Computed values

compound, space group, theory, volume [Å³/atom], expt.
LaIBr2, Cmcm, r2SCAN+rVV10, 32.4, -
orthorhombic BaSeO3, Pnma, DFT (r2SCAN), 17.5, -
La5Ge3N, I4/mcm, DFT (r2SCAN), 27.7, -
triclinic MgAl2Si6O16, P1, DFT (r2SCAN), 13.7, -
Fe6Ni2Pt, C2/m, DFT (r2SCAN), 12.1, -
tetragonal MgZrCo2, P4/mmm, DFT (r2SCAN), 15.5, -
monoclinic Ba6Pt2N, P2_1/c, DFT (r2SCAN), 36.6, -
hexagonal Nb4CP2, P-62m, DFT (r2SCAN), 14.5, -
tetragonal FeCoAlGe, P4mm, DFT (r2SCAN), 11.5, -
rhombohedral RbNaAl2Cl8, R-3, r2SCAN+rVV10, 26.4, -
hexagonal YCo3Ni2, P6/mmm, DFT (r2SCAN), 13.6, -
BaEuCu2Te2F2, P4mm, DFT (r2SCAN), 21.6, -
trigonal Li2ZrP2, P-3m1, DFT (r2SCAN), 17.1, -
tetragonal ScMn2Ge2, I4/mmm, DFT (r2SCAN), 16.6, -
CsHF3, P21/c, DFT (r2SCAN), 19.1, -
rhombohedral KZrTe2, R3m, r2SCAN+rVV10, 31.0, -
triclinic Rb(O2)F2, P-1, r2SCAN+rVV10, 17.1, -
FeTi5(PO4)6, P1, r2SCAN+U, 12.3, -
ZrTiCSb, P-6m2, DFT (r2SCAN), 16.4, -
rhombohedral AgRuO3, R-3c, DFT (r2SCAN), 12.7, -
tetragonal GdRuSi, P4/nmm, DFT (r2SCAN), 19.6, volume = 19.11 Å³/atom (diffraction)
trigonal AgWSbO6, P-31c, DFT (r2SCAN), 13.5, -
LaFe2Br8, Cm, r2SCAN+U+rVV10, 33.2, -
SrAg6Ga2, P4/mmm, DFT (r2SCAN), 19.8, -
orthorhombic La2IrSi3, Fmmm, DFT (r2SCAN), 21.8, -
CsNp2S5, Immm, r2SCAN+rVV10, 25.5, -
LiHgAsCl6, C2, r2SCAN+rVV10, 24.5, -
Cs3Tl2Te4, C2/c, r2SCAN+rVV10, 47.4, -
orthorhombic Ti6Ru5Ir, Immm, DFT (r2SCAN), 14.4, -
ScMn5Al7, Imm2, DFT (r2SCAN), 15.1, -
orthorhombic Ti5Ta2Nb, Fmm2, DFT (r2SCAN), 17.5, -
monoclinic Y3Sc7Rh4, C2/m, DFT (r2SCAN), 22.3, -